Q: What does HSE06@PBE give for cinnabar (HgS) (P3221)?
A: The calculated band gap is 2.0 eV.
In experiments on it, the band gap is 2.1 eV (cinnabar (alpha), direct).

Q: What does PBE0 give for SnHfSSe3 (P3m1)?
A: The calculated band gap is 1.9 eV.

Task: estimate the PBE0@PBE result for MgZnO2 (Cm).
Answer: calculated band gap 4.4 eV
Measurements on Mg0.5Zn0.5O (alloy) find a band gap of 4.5 eV (film).

Q: What does LAK give for InGa6AlN8 (P-42m)?
A: The calculated band gap is 2.2 eV.

Q: What does GW (G₀W₀@PBE) give for hexagonal ZnS (shear strain of +3.6% between the [11-20] and [1-100] directions)?
A: The calculated band gap is 3.1 eV.
Experiment gives unstrained ZnS (2H, P63mc) a band gap of 3.91 eV (2 K, gap at Gamma).

Q: What does PBE give for Ta3Cr3C4 (P3m1)?
A: The calculated band gap is 0.0 eV.

Q: What does PBEsol give for Y2InGaO6 (P-6m2) (6 GPa)?
A: The calculated band gap is 2.3 eV.

Task: estimate the r²SCAN result for Ga2ZrWO8 (Amm2).
Answer: calculated band gap 3.8 eV

Task: estimate the RPBE result for WMoSe2Te2 (P3m1) (+2.25% biaxial strain parallel to (0001)).
Answer: calculated band gap 0.2 eV

Q: What does PBE0 give for zinc-blende HgTe (+2.4% axial strain in the [001] direction)?
A: The calculated band gap is 0.0 eV.
In the lab, unstrained HgTe (F-43m) shows a band gap of 0 eV (a semimetal, at an unstated temperature).

Task: estimate the r2SCAN+rVV10 result for PtPdGeSi (Pm).
Answer: calculated band gap 0.0 eV

Q: What does AM05 give for CuMnCl4 (Cmmm) (remark: doubtful: it relaxed to a cell whose proportions differ from the given one's by over 8%)?
A: The calculated band gap is 0.0 eV.

Q: What does rev-vdW-DF2 give for W3MoS8 (Pmm2) (+1.6% biaxial strain in the (010) plane, other dimensions held)?
A: The calculated band gap is 0.8 eV.
As measured, Mo0.25W0.75S2 (alloy, P63/mmc) has an optical gap of 1.9 eV (1 layer, reflectance contrast at room temperature).

Q: What does r2SCAN+rVV10 give for GaBN2 (P-62m)?
A: The calculated band gap is 2.8 eV.

Task: estimate the r²SCAN result for Bi4N3F3 (C2/m) (remark: doubtful: so small a gap may close between the k-points).
Answer: calculated band gap 0.1 eV

Task: estimate the LDA result for GaSb (R-3m) (2 GPa).
Answer: calculated band gap 0.0 eV
As measured, GaSb (phase not stated) at ambient pressure has a band gap of 0.68 eV (300 K, thermal band gap).